First-principles data

## NiPtFeMn (No. 99)
PET-OMat-S (machine-learned potential) results
VRH shear modulus G: 75.00 GPa
E_VRH: 197.2 GPa
elastic stiffness coefficient c11: 285.5 GPa
elastic stiffness coefficient c12: 93.59 GPa
elastic stiffness coefficient c13: 148.7 GPa
elastic stiffness coefficient c33: 246.2 GPa

## MoNb (No. 221)
DFT (r2SCAN) results
crystallographic density Dx: 9.399 g/cm^3
average nearest-neighbor distance: 2.788 Å
lattice parameter along the a axis: 3.219 Å
mean distance between the niobium site and the 8 closest atoms: 2.788 Å

## Ti3Zr2N5 (No. 139), +1.5% biaxial (001) strain at constant perpendicular cell length
DFT (PBEsol) results
average nearest-neighbor distance: 2.140 Å
minimum distance from Zr to its nearest neighbors: 2.210 Å
maximum distance from Zr to its first-shell neighbors: 2.225 Å

## ScIn2GaO6 (R3), +2% uniaxial strain along [1-100], other dimensions held
DFT (PBEsol) results
average nearest-neighbor distance: 2.041 Å
minimum distance from Sc to its nearest neighbors: 2.056 Å
maximum distance from Sc to its first-shell neighbors: 2.201 Å

## GaCu2N2I (No. 119)
DFT (r2SCAN) results
density of states within about 0.2 eV of the Fermi energy: 0.322 states/eV per atom

## ScTaCO (P-6m2)
WC results
density of states within about 0.2 eV of the Fermi energy: 0.153 states/eV per atom

## TiZrC2 (P4/nmm)
SevenNet-l3i5 (machine-learned potential) results
bulk elastic modulus: 217 GPa

## 2H-CuYO2 (No. 194)
DFT (PBEsol) results
theoretical minimum direct energy gap: 2.743 eV

## NbHf3N4 (No. 15)
PET-MAD-S 1.6 (machine-learned potential) results
E_f: -1.76 eV per atom

## Zr2LaKO6 (No. 123)
SevenNet-l3i5 (machine-learned potential) results
elastic stiffness coefficient c44: 61.02 GPa
Poisson's ratio (Hill): 0.285
polycrystalline longitudinal sound velocity: 7.040 km s⁻¹
vt (polycrystal): 3.860 km s⁻¹
Debye temperature from elastic constants: 524.5 K

## PdCrOSe (No. 6)
DFT (PBE) results
magnetic moment: 0.00 μ_B/atom

## Pb3PtSe2Te2 (No. 6)
r2SCANh results
theoretical band gap: 0.57 eV

## TaVSe5 (Pm)
DFT (PBE) results
mean distance between the vanadium site and the 6 closest atoms: 2.592 Å

## PtCuAg (No. 156)
LAK results
density of states within about 0.2 eV of the Fermi energy: 0.326 states/eV per atom
Fermi velocity averaged over the Fermi surface: 9.334 10⁵ m/s

## monoclinic HfO2 (No. 14)
DFT (PBE) results
orientationally averaged effective hole mass (harmonic average): 2.398 m_e

## Zn3Hg5S7Se (No. 156), -1.5% (11-20) biaxial strain
PET-MAD-S 1.6 (machine-learned potential) results
mean atomic volume: 23.6 A^3/atom

## BiAuTe2 (No. 156)
PET-OMat-S (machine-learned potential) results
remark: without LO-TO splitting
maximum zone-center phonon frequency (no LO-TO splitting): 124 1/cm

## SnSi4C5 (I-4m2), -1.5% biaxial strain in the (100) plane
DFT (PBE) results
mean atomic volume: 11.2 A^3/atom

## AlGaIn2S6 (No. 146)
SevenNet-l3i5 (machine-learned potential) results
remark: without LO-TO splitting
maximum zone-center phonon frequency (no LO-TO splitting): 333 1/cm

## NbP (No. 109)
DFT (r2SCAN) results
elastic stiffness coefficient c44: 108.7 GPa
Poisson's ratio (Hill): 0.252
polycrystalline longitudinal sound velocity: 7.300 km s⁻¹
vt (polycrystal): 4.203 km s⁻¹
Debye temperature from elastic constants: 552.1 K
lab value: C44 109 GPa (tetragonal non-centrosymmetric, single crystal, 77 K, ultrasound pulse-echo)

## MnCrO4 (No. 65), +2.4% strain along [001], no Poisson relaxation
MACE-MPA-0 (machine-learned potential) results
E_strained − E_unstrained: 7.340 meV atom⁻¹
uniaxial stress σ (positive in tension): 9.656 GPa

## MoW3Se8 (No. 187), uniaxial strain ∥ [11-20]: +1%
rev-vdW-DF2 results
c: 26.10 Å
crystallographic density Dx: 8.548 g/cm^3
average nearest-neighbor distance: 2.542 Å
minimum distance from W to its nearest neighbors: 2.543 Å
maximum distance from W to its first-shell neighbors: 2.551 Å
mean ε_trans: -0.192 %

## alpha-quartz SiO2 (P3221), at 3 GPa
DFT-LDA results
lattice parameter along the a axis: 4.748 Å
c: 5.288 Å
crystallographic density Dx: 2.900 g/cm^3
average nearest-neighbor distance: 1.610 Å
minimum distance from O to its nearest neighbors: 1.610 Å
maximum distance from O to its first-shell neighbors: 1.618 Å
lab value: SiO2 (quartz, P3221) at ambient pressure: a = 4.91, c = 5.41 Å (powder, natural mineral in iron ore, XRD Rietveld refinement); SiO2 (β-quartz (low-temperature, trigonal), P3121) at ambient pressure: density 2.65 g/cm³ (298 K)

## InGa3Al2As6 (P3m1), -1% biaxial strain in the (11-20) plane
DFT (r2SCAN) results
lattice parameter along the a axis: 4.022 Å
c: 19.86 Å
crystallographic density Dx: 4.899 g/cm^3
average nearest-neighbor distance: 2.455 Å
minimum distance from In to its nearest neighbors: 2.552 Å
maximum distance from In to its first-shell neighbors: 2.616 Å